{"formula": "WMoS4", "sg": "Pmma", "xc": "r²SCAN+rVV10", "magnetic moment per atom [μ_B/atom]": 0.0}
{"formula": "orthorhombic Nb₄Bi₅AgO₁₈", "sg": "Pmc2₁", "xc": "HSE06", "enthalpy of formation [eV/atom]": -1.9}
{"formula": "cubic InIrTaLi", "sg": "F-43m", "xc": "r2SCAN", "energy above the lowest-energy combination of other phases [meV atom⁻¹]": 34}
{"formula": "cubic InRh₂Sc", "sg": "Fm-3m", "xc": "HSE06", "computed band gap [eV]": 0.0}
{"formula": "tetragonal AlAgGeS₄", "sg": "I-4", "xc": "HSE06", "computed smallest valence-to-conduction band separation at the same k-point [eV]": 3.54, "computed SOC-corrected band gap [eV]": 3.13, "density [g/cm3]": 3.55, "energy above the lowest-energy combination of other phases [meV atom⁻¹]": 16}
{"formula": "RbYTi2O6", "sg": "P4/mmm", "xc": "PBEsol", "elastic shear modulus [GPa]": 37, "Young's modulus E [GPa]": 97}
{"formula": "monoclinic CdLaB₅O₁₀(1 0 -2)", "sg": "P2₁/c", "xc": "r2SCAN", "H adsorption energy at an anion site [eV]": 0.64}
{"formula": "cubic AgCu₄La", "sg": "F-43m", "xc": "r2SCAN", "elastic shear modulus [GPa]": 31, "Young's modulus E [GPa]": 83}
{"formula": "orthorhombic Bi₄GaTa₁₃Cs", "sg": "Pmmm", "xc": "r2SCAN", "density [g/cm3]": 12.56, "energy above the lowest-energy combination of other phases [meV atom⁻¹]": 63, "crystal binding energy relative to isolated atoms [eV/atom]": 6.16, "DOS at the Fermi level [per eV per atom]": 0.75}
{"formula": "trigonal ThPbCl₆", "sg": "P-31c", "xc": "HSE06", "computed smallest valence-to-conduction band separation at the same k-point [eV]": 5.05}
{"formula": "orthorhombic Pd₃ErSi₂", "sg": "Imma", "xc": "r2SCAN", "elastic shear modulus [GPa]": 59, "Young's modulus E [GPa]": 158}
{"formula": "SrCuSF", "sg": "P4/nmm", "xc": "r2SCAN", "density [g/cm3]": 5.02, "energy above the lowest-energy combination of other phases [meV atom⁻¹]": -17, "crystal binding energy relative to isolated atoms [eV/atom]": 4.68}
{"formula": "monoclinic TiScMnLi₃O₆", "sg": "C2", "xc": "r²SCAN+U", "atomic volume [Å³ per atom]": 10}
{"formula": "monoclinic AuCu₁₁Sr₃CsO₁₆", "sg": "C2/m", "xc": "HSE06", "remark": "the magnetic order is undecided", "magnetic moment per atom [μ_B/atom]": 0.0}
{"formula": "CoNi", "sg": "Pmma", "xc": "r2SCAN", "maximum local magnetic moment [μB]": 2.04, "net magnetization [T]": 1.45, "magnitude of the spin polarization at the Fermi level [%]": 52, "energy change from FM to the most stable non-FM ordering [meV per magnetic atom]": 102, "lab value": "Co0.5Ni0.5 (alloy, fcc, Fm-3m): saturation moment per atom 1.173 μB (298 K); CoNi (Fm-3m): ordered moment 1.8 μB (for Co, neutron diffraction)"}
{"formula": "Ga5IrSi3O15", "sg": "P21/m", "xc": "HSE06 with spin-orbit coupling where it matters, at 300 K", "HSE06 electron DOS mass [m0]": 0.40}
{"formula": "rhombohedral Mg₁₇Ba₂", "sg": "R-3m", "xc": "r2SCAN", "magnetic moment per atom [μ_B/atom]": 0.0}
{"formula": "tetragonal LaCaAsTe", "sg": "P4/mmm", "case": "face: (0 0 1)", "xc": "a learned potential, on slabs that it relaxed and DFT didn't", "Wulff-averaged surface energy from slabs optimized by a machine learning interatomic potential without DFT relaxation [J/m2]": 0.56, "fractional contribution of the dominant facet family to the Wulff surface area, using MLFF-relaxed rather than DFT-relaxed slabs [%]": 63, "flatness of the equilibrium crystal shape from slabs relaxed with a machine-learning potential rather than DFT": 1.15, "elongation of the Wulff construction from slabs optimized with a machine learning interatomic potential but not with DFT": 1, "sphericity of the equilibrium crystal shape from slabs relaxed with a machine-learning potential rather than DFT": 0.80, "A({001})/A_total in the Wulff construction (slabs relaxed by MLIP only, not DFT) [%]": 37}
{"formula": "orthorhombic Cr₃MgN₄", "sg": "Cmmm", "xc": "r2SCAN", "density [g/cm3]": 5.48, "energy above the lowest-energy combination of other phases [meV atom⁻¹]": 5, "crystal binding energy relative to isolated atoms [eV/atom]": 4.78, "DOS at the Fermi level [per eV per atom]": 0.33}
{"formula": "Al3VO6", "sg": "R3", "case": "ion: Cu, by: interstitial, directions: 1", "xc": "r²SCAN (on a learned potential's structures, which DFT didn't relax again where its forces were small, with any size correction from that potential's own relaxations)", "copper interstitial migration energy along the most favorable pathway [eV]": 2.32}
{"formula": "tetragonal Ti₂InOTe₂", "sg": "P4/mmm", "xc": "r2SCAN", "density [g/cm3]": 5.74, "energy above the lowest-energy combination of other phases [meV atom⁻¹]": 53, "crystal binding energy relative to isolated atoms [eV/atom]": 4.52, "DOS at the Fermi level [per eV per atom]": 0.36}
{"formula": "tetragonal Nb₄BeS₄", "sg": "I4/mcm", "case": "treated as non-magnetic", "xc": "r2SCAN", "density [g/cm3]": 3.61, "crystal binding energy relative to isolated atoms [eV/atom]": 5.52, "DOS at the Fermi level [per eV per atom]": 0.72}
{"formula": "LiCuAl", "sg": "P3m1", "xc": "r2SCAN", "elastic shear modulus [GPa]": 58}
{"formula": "trigonal magnesium telluride", "sg": "P3m1", "xc": "HSE06", "computed smallest valence-to-conduction band separation at the same k-point [eV]": 3.12, "computed SOC-corrected band gap [eV]": 2.90, "lab value": "MgTe (F-43m): band gap 3.5 eV (quoted in the Experimental column of Table 1); MgTe (zincblende, F-43m): band gap 3.4 eV (direct, low temperature)"}